Within WC, MgTi2Mo [P4/mmm, tetragonal] is found to have a volume of 17 Å³ per atom.
La2InGe [P4/mmm, tetragonal] was studied in SCAN, where its volume equals 28 Å³ per atom.
AlNbO4 [F-43m, cubic] was studied in HSE06, where its volume equals 23 Å³ per atom.
Ni3Sn4 [C2/m] (at 15 GPa) was studied in LDA, where its volume equals 15 Å³ per atom. Measurements on Ni3Sn4 (C2/m) at ambient pressure find a volume of 17.86 Å³/atom (diffraction).
Within r²SCAN, GaAlS2Se [Cm, monoclinic] (ε_[010] = +1.2%, uniaxial) is found to have a volume of 23 Å³ per atom.
Cd2OS [P3m1, trigonal] (at p = 0.5 GPa) was studied in r²SCAN, where its volume equals 20 Å³ per atom.
ordered ZnS0.5Te0.5 [R3m, rhombohedral] (ε_biax = +1% in the (10-10) plane) was studied in GGA-PBEsol, where its volume equals 24 Å³ per atom.
NaGaSe2 [I-42d, tetragonal] was studied in r²SCAN, where its volume equals 26 Å³ per atom.
Within rev-vdW-DF2, LaRhTe [F-43m, cubic] is found to have a volume of 26 Å³ per atom.
Within LDA, Al2BAs3 [P3m1] is found to have a volume of 19 Å³ per atom.
Within vdW-DF3-opt1, Y2ZnSi2 [Immm, orthorhombic] is found to have a volume of 20 Å³ per atom.
In2O3 [P63/mmc, hexagonal] was studied in r2SCAN+SOC, where its volume equals 13 Å³ per atom. Experimentally, In2O3 (R-3c) has a volume of 12.61 Å³/atom (diffraction).
PtPbBiO6 [P312] was studied in r²SCAN, where its volume equals 14 Å³ per atom.
Within CHGNet 0.3.0 (machine-learned potential), cubic Sr2Si (ε_biax = -1.6% in the (001) plane) is found to have a volume of 36 Å³ per atom. Experimentally, unstrained Sr2Si (Pnma) has a volume of 33.35 Å³/atom (diffraction).
MgZn2O3 [I-4m2] (+2% biaxial strain in the (001) plane) was studied in PBEsol+U, where its volume equals 11 Å³ per atom.
Within HSE06, Y2InS [R-3m] is found to have a volume of 25 Å³ per atom.
Ga2Al2N3P [Cmm2] was studied in PET-MAD-S 1.6 (machine-learned potential), where its volume equals 13 Å³ per atom.
TaMoC2 [P-6, hexagonal] was studied in GGA-PBEsol, where its volume equals 11 Å³ per atom.
Au3AsSe4 [P-43m, cubic] was studied in GGA-PBEsol, where its volume equals 25 Å³ per atom.
Ni2B [I4/mcm, tetragonal] (ε_[001] = +2.4%, uniaxial) was studied in OFR2, where its volume equals 9 Å³ per atom. As measured, unstrained Ni2B (I4/mcm) has a volume of 8.82 Å³/atom (diffraction).
Within optB88-vdW, YNbN2 [P63/mmc, hexagonal] is found to have a volume of 12 Å³ per atom.
CaCdAl4 [F-43m] was studied in mBEEF, where its volume equals 20 Å³ per atom.
Co4Ga3Ge [P4/mmm, tetragonal] was studied in GGA-PBEsol, where its volume equals 12 Å³ per atom.
Within r2SCAN+SOC, PtAu4 [I4/m, tetragonal] is found to have a volume of 17 Å³ per atom.